Calculations on hafnium nickel germanide (Hf4NiGe) (I422, #97) with DFT-PBEsol (remark: doubtful) yield a resistivity from phonons at 300 K (in the basal plane) of 150.2 μΩ cm, a resistivity from phonons at 300 K (along c) of 72.57 μΩ cm, an electron-phonon coupling constant λ of 0.994 and an electrons' mean free path at 300 K of 1.449 nm.

Calculations on Sr2SeTe (R3m, #160) with r2SCAN+rVV10 yield a volume of 45.6 Å³ per atom.

With vdW-DF-C09, we obtain for AlIn3 (P63/mmc) a theoretical band gap of 0.00 eV.

Calculations on cobalt monoboride (P63/mmc, #194) with DFT-r2SCAN yield a lowest optical phonon at the zone centre (negative if imaginary) of 276.6 cm⁻¹.

Calculations on Mg6Hf2ZrIn3 (C2/m) (at 6 GPa) with DFT-PBEsol yield a density of states within about 0.4 eV of the Fermi level of 0.423 states/eV per atom.

With MN12-SX, we obtain for lead lanthanum niobium oxide (Pb2LaNbO6) (I4/m, #87) (in the unit cell of Ba2LaNbO6) a theoretical band gap of 2.77 eV.

With DFT-PBEsol, we obtain for intermetallic NbMo2 (Cmcm, #63) a density of states within about 0.2 eV of the Fermi level of 0.514 states/eV per atom, a shear modulus (Hill average) of 104.5 GPa, a Young's modulus (Hill average) of 274.7 GPa, a Poisson's ratio (Hill average) of 0.315, a longitudinal speed of sound in a polycrystal of 6.260 km/s and a transverse speed of sound in a polycrystal of 3.255 km/s.

With DFT-HSE06, we obtain for potassium gold arsenide (K5AuAs2) (R-3m, #166) a density of 3.471 g/cm³, a mean distance to the nearest neighbour of 3.090 Å, a lattice constant a of 5.732 Å, a lattice constant c of 27.36 Å and a mean distance from the As site to its first shell of neighbours of 2.494 Å.

With vdW-DF3-opt1, we obtain for Ba2MgCd3Ge4 (C222) a volume of 24.3 Å³ per atom.

Calculations on intermetallic AgAl4 (R-3m, #166) (uniaxial strain ∥ [11-20]: +2%) with HSEsol yield a density of states within about 0.2 eV of the Fermi level of 0.271 states/eV per atom, an energy relative to the unstrained cell of 3.553 meV/atom and a uniaxial stress, positive in tension of 3.213 GPa.

With r2SCAN+D3(BJ), we obtain for boron sulfide (Cmc21, #36) (uniaxial strain ∥ [100]: +1%) a static dielectric constant of 8.0.

Calculations on SnCdCu2TeS3 (Cm, #8) with r2SCAN+D3(BJ) yield a formation energy of -0.47 eV per atom.

With DFT-r2SCAN, we obtain for zincblende SiGe a volume of 21.3 Å³ per atom.

Calculations on VPd2Al (Fm-3m) with AM05 (remark: not the ground state) yield a formation energy of -0.44 eV per atom.

Calculations on NiAuSn2 (P-3m1) with DFT-r2SCAN (remark: without LO-TO splitting) yield a highest zone-center phonon frequency of 221 cm⁻¹.

With DFT-PBEsol, we obtain for Mg2Cd3S4Se (R3m, #160) a mean electron effective mass of 0.15 electron masses.

With DFT (LDA), we obtain for Pt4Ti4Si3Ge (P-43m, #215) a hole mass (harmonic mean over directions) of 0.739 m_e, a shear modulus (Hill average) of 73.19 GPa, a Young's modulus (Hill average) of 194.1 GPa, a highest zone-centre vibration of the computed cell of 368.2 cm⁻¹, an energy of mixing from TiPtGe and TiPtSi in the F-43m structure of -0.890 meV/atom and a Poisson's ratio (Hill average) of 0.326.

Calculations on intermetallic Ir5Ni (P4/mmm, #123) (+1% (110) biaxial strain) with DFT-r2SCAN yield a strain normal to the (110) plane of -0.806 %.

With DFT-r2SCAN, we obtain for silver bismuth selenide (Ag3BiSe4) (P-43m, #215) a volume of 28.3 Å³ per atom.

With DFT-PBEsol, we obtain for intermetallic SrCaAg2 (P4/mmm, #123) a bulk modulus of 36 GPa.

Calculations on intermetallic Mo3Rh (Fm-3m, #225) with DFT-r2SCAN yield a theoretical band gap of 0.00 eV.

Calculations on A-type Y2O3 (P-3m1) with DFT-PBEsol yield a mean lattice thermal conductivity at 300 K of 5.782 W/(m K), a lattice thermal conductivity across the c axis at 300 K of 5.782 W/(m K), a lattice thermal conductivity along the c axis at 300 K of 5.781 W/(m K) and a mean lattice thermal conductivity at 300 K with a single isotope of each element of 5.784 W/(m K). Experiment gives Y2O3 (Ia-3) a thermal conductivity of 13.6 W/(m K) (295 K) and a thermal conductivity of 13.5 W/(m K) (approximate value). Experiment gives Y2O3 (bixbyite, Ia-3) a thermal conductivity of 13.6 W/(m K) (303 K, undoped).

With PET-OMat-S+D3(BJ) (machine-learned potential), we obtain for 3R-MoS2 (R3m) (+1.2% shear strain between [1-100] and [0001]) an energy relative to the unstrained cell of 0.119 meV/atom and a shear stress of 0.175 GPa.

Calculations on intermetallic MgAl8 (I4/mmm, #139) with DFT-r2SCAN (remark: without LO-TO splitting) yield a highest zone-center phonon frequency of 309 cm⁻¹.